Simulation summary

We ran PET-OMAD-S (machine-learned potential) on Cd2STe in R3m and found that its Hill-averaged shear modulus GH is 13.21 GPa, its E_Hill is 36.24 GPa, its elastic stiffness c11 is 70.86 GPa, its elastic stiffness c12 is 36.19 GPa, its elastic stiffness c13 is 32.46 GPa and its elastic stiffness c33 is 79.86 GPa.
When MgSe3Zn2 in I-4m2 is calculated with WC, the Hill-averaged shear modulus GH is 19.45 GPa, the E_Hill is 52.29 GPa, the elastic stiffness c11 is 89.26 GPa, the elastic stiffness c12 is 30.59 GPa and the elastic stiffness c13 is 47.75 GPa.
We ran PBEsol on InN2Sc in P3m1 and found that its Hill-averaged shear modulus GH is 46.79 GPa, its E_Hill is 126.2 GPa, its elastic stiffness c11 is 224.6 GPa, its elastic stiffness c12 is 124.3 GPa and its elastic stiffness c13 is 106.9 GPa.
When Al6N5P in P31m is calculated with PET-OMAD-S (machine-learned potential), the Hill-averaged shear modulus GH is 92.93 GPa, the E_Hill is 235.1 GPa, the largest normal-mode wavenumber at the simulation cell's Brillouin-zone center is 719.0 cm-1, the enthalpy of mixing ΔH_mix from the P63mc end members AlN and AlP is 117.1 meV/atom, the polycrystalline Poisson's ratio ν (Hill average) is 0.265 and the longitudinal sound velocity vl (polycrystalline) is 9.686 km s⁻¹.
We ran PET-OMAD-S (machine-learned potential) on B4P3N in Cm and found that its Hill-averaged shear modulus GH is 144.7 GPa, its E_Hill is 345.9 GPa, its largest normal-mode wavenumber at the simulation cell's Brillouin-zone center is 890.5 cm-1, its enthalpy of mixing ΔH_mix from the P63mc end members BN and BP is 340.0 meV/atom, its polycrystalline Poisson's ratio ν (Hill average) is 0.195 and its empirical-model Hv is 21.85 GPa.
We ran PBEsol on antifluorite Rb2S (uniaxial strain ε = +1.5% along [001]) and found that its Hill-averaged shear modulus GH is 8.04 GPa, its E_Hill is 20.96 GPa, its energy difference ΔE with respect to the unstrained lattice is 0.336 meV/atom, its stress along the uniaxial loading direction (positive for tension) is 0.390 GPa and its polycrystalline Poisson's ratio ν (Hill average) is 0.303.
When WRuRhAl in P4mm is calculated with PET-OMat-S (machine-learned potential), the Hill-averaged shear modulus GH is 120.5 GPa, the E_Hill is 309.3 GPa, the elastic stiffness c11 is 407.1 GPa, the elastic stiffness c12 is 126.0 GPa, the elastic stiffness c13 is 187.3 GPa and the elastic stiffness c33 is 324.2 GPa.
When NaAgCl2 in P4/mmm is calculated with PBEsol, the Hill-averaged shear modulus GH is 13.20 GPa, the E_Hill is 35.80 GPa, the largest normal-mode wavenumber at the simulation cell's Brillouin-zone center is 216.8 cm-1, the enthalpy of mixing ΔH_mix from the Fm-3m end members AgCl and NaCl is -2.108 meV/atom, the polycrystalline Poisson's ratio ν (Hill average) is 0.356 and the longitudinal sound velocity vl (polycrystalline) is 3.826 km s⁻¹.
When RhNiAl2 in P4/mmm is calculated with MACE-MPA-0 (machine-learned potential), the Hill-averaged shear modulus GH is 86.65 GPa, the E_Hill is 224.4 GPa, the elastic stiffness c11 is 263.7 GPa, the elastic stiffness c12 is 142.9 GPa, the elastic stiffness c13 is 140.0 GPa and the elastic stiffness c33 is 265.2 GPa.
We ran PBEsol on rock-salt SrS in Fm-3m and found that its Hill-averaged shear modulus GH is 34.65 GPa, its E_Hill is 85.44 GPa, its elastic stiffness c11 is 122.9 GPa, its elastic stiffness c12 is 18.56 GPa, its elastic stiffness c44 is 26.20 GPa and its largest normal-mode wavenumber at the simulation cell's Brillouin-zone center is 217.4 cm-1.
Experimentally, LiNbO3 (R3c) has a shear modulus of 68 GPa and a Young's modulus of 170 GPa. When ilmenite-type LiNbO3 is calculated with PBEsol, the Hill-averaged shear modulus GH is 39.93 GPa, the E_Hill is 104.2 GPa, the elastic stiffness c11 is 219.8 GPa, the elastic stiffness c12 is 108.1 GPa, the elastic stiffness c13 is 20.90 GPa and the elastic stiffness c33 is 125.4 GPa.
Measurements on Ag (Fm-3m) find a Young's modulus of 82.7 GPa (293 K, isotropic aggregate). Measurements on Ag (Fm-3m) at ambient pressure find a shear modulus of 29.5 GPa, a C12 of 93.67 GPa (single crystal, 293 K, adiabatic) and a C44 of 43.7 GPa (single crystal). Measurements on Ag (fcc, Fm-3m) at ambient pressure find a C11 of 120 GPa (single crystal, 298 K) and a Poisson's ratio of 0.367. When Ag (under 9 GPa pressure) is calculated with PET-OMAD-S (machine-learned potential), the Hill-averaged shear modulus GH is 51.89 GPa, the E_Hill is 140.4 GPa, the elastic stiffness c11 is 201.4 GPa, the elastic stiffness c12 is 137.1 GPa, the elastic stiffness c44 is 71.47 GPa and the polycrystalline Poisson's ratio ν (Hill average) is 0.352.